| Formula | Symmetry | System | Method | Remark | Result | experiment |
|---|---|---|---|---|---|---|
| Sn7Si2C3 | P3m1 | at 2 GPa | r²SCAN | - | cell length a 3.281 angstrom; lattice parameter c 26.59 angstrom; ρ 6.185 g/cm^3; average distance from each atom to its closest neighbor 2.341 angstrom; distance from tin to the closest atom in its first coordination shell 2.092 angstrom; distance from tin to the furthest atom in its first coordination sphere 3.703 angstrom | - |
| triclinic C18H10Cl2O2S2 | P-1 | - | DD-RSH-CAM | - | calculated E_gap 3.07 eV | optical gap 2.08 eV (295 K, optical spectroscopy) |
| orthorhombic Pd3Al | Cmmm | on the lattice of Ni3Al | GGA-PBEsol | - | N(E) within ~0.2 eV of EF 0.381 states/eV per atom | - |
| orthorhombic Au2Cu | Fmmm | I4/mmm order | PET-MAD-S 1.6 (machine-learned potential) | - | volume per atom 15.8 Å3/atom | - |
| SrMgSn2Se4 | Cmmm | - | GGA-PBEsol | - | bulk modulus B 55 GPa | - |
| tetragonal Hf2Ir2Co2InGa | P-4m2 | P-4m2 order with 100% unlike pairs | HLE17 | - | N(E) within ~0.4 eV of EF 0.334 states/eV per atom; spin polarization around the Fermi energy 71.95 %; maximum local spin moment 1.328 μ_B | - |
| NaCuHgSiS4 | I-4 | - | HSE | - | formation energy -0.66 eV per atom | - |
| hexagonal MgMoF6 | P63/mmc | - | r²SCAN | - | formation energy -2.50 eV per atom | - |
| trigonal H2Hg2O3 | P-3m1 | - | LDA | - | N(E) within ~0.2 eV of EF 0.285 states/eV per atom; second-order elastic constant C11 112.5 GPa; second-order elastic constant C12 72.62 GPa; second-order elastic constant C13 53.79 GPa; second-order elastic constant C33 107.7 GPa; second-order elastic constant C44 -1.34 GPa | - |
| trigonal InMnVF6 | P312 | - | PET-OMat-S (machine-learned potential) | - | volume per atom 17.7 Å3/atom | - |
| hexagonal Pt2PbGa2 | P63/mmc | - | GGA-PBEsol | - | bulk modulus B 117 GPa | - |
| orthorhombic Mn3Fe2Ni2 | Imm2 | - | r²SCAN | - | magnetic moment per atom 2.35 μB per atom | - |
| orthorhombic TiVB2 | Pmc21 | at 15 GPa | r²SCAN | - | distance from boron to the furthest atom in its first coordination sphere 1.763 angstrom; volumetric change -5.360 % | - |
| trigonal HfNbMo2N4 | P3m1 | - | r²SCAN | - | volume per atom 10.6 Å3/atom | - |
| hexagonal Mn4AlC2As | P-6m2 | spins ferromagnetic | HSE | - | N(E) within ~0.2 eV of EF 0.335 states/eV per atom; spin polarization around the Fermi energy 1.63 %; maximum local spin moment 3.402 μ_B | - |
| MgGe3S2Se2 | R-3m | - | SevenNet-l3i5 (machine-learned potential) | - | lowest ω_opt(Γ) (< 0 if imaginary) -64.54 1/cm | - |
| orthorhombic Pb4SSe2Te | F222 | - | r²SCAN | - | distance from sulfur to the furthest atom in its first coordination sphere 3.122 angstrom | - |
| rock-salt InP | - | -0.5% biaxial strain in the (001) plane | LDA | - | N(E) within ~0.2 eV of EF 0.547 states/eV per atom; ⟨vF⟩ 7.515 10⁵ m/s | - |
| VFeNi4 | Cmmm | - | GGA-PBEsol | doubtful | volume per atom 10.7 Å3/atom | - |
| KAgPtF6 | P312 | +1% biaxial strain in the (0001) plane | r²SCAN | - | optical transition energy (median) 7.362 eV; strain energy per atom 0.647 meV per atom; average in-plane stress (σxx + σyy)/2 (tensile > 0) 0.586 GPa | - |
| tetragonal CaAl2ZrO6 | P4/mmm | - | GGA-PBEsol | - | formation energy -2.99 eV per atom | - |
| MgBiSeS | R3m | - | TPSS | doubtful: it includes the strain energy of another functional's geometry | formation energy -0.70 eV per atom | - |
| tetragonal Pb5S2SeTe2 | I4mm | +2.4% biaxial strain in the (110) plane | MACE-MPA-0 (machine-learned potential) | - | volume per atom 33.0 Å3/atom | - |
| ZrMo6P4 | P-6m2 | - | r²SCAN | - | calculated E_gap 0.00 eV | - |
| orthorhombic Mn2N | Pnnm | -1% biaxial strain in the (001) plane | r²SCAN | - | magnetic moment per atom 1.66 μB per atom | - |
| monoclinic Bi2WO6 | C2/m | - | r²SCAN | - | cell length a 16.23 angstrom; b lattice parameter 3.818 angstrom; lattice parameter c 8.254 angstrom; ρ 9.265 g/cm^3; average distance from each atom to its closest neighbor 2.055 angstrom; angle between the a and c axes of the conventional cell 102.0 degrees | Bi2WO6 (Pca21): density 9.5 g/cm³ |
| tetragonal CaPtGa6 | P4/mmm | -0.5% biaxial strain in the (001) plane | OFR2 | - | N(E) within ~0.2 eV of EF 0.288 states/eV per atom | - |
| baddeleyite-type TiO2 | P21/c | - | PET-OMAD-S (machine-learned potential) | - | bulk modulus B 199 GPa | bulk modulus 290 GPa (powder, high-pressure X-ray diffraction) |
| tetragonal NbCu2Al | P4/mmm | - | HSE | - | lowest ω_opt(Γ) (< 0 if imaginary) 143.3 1/cm | - |
| WCo12 | Im-3 | - | GGA-PBEsol | - | volume per atom 11.2 Å3/atom | - |
| trigonal ScInTe2 | P-3m1 | - | r²SCAN | - | bulk modulus B 34 GPa | - |
| monoclinic TaNbN2 | Cm | - | r²SCAN | - | volume per atom 13.1 Å3/atom | - |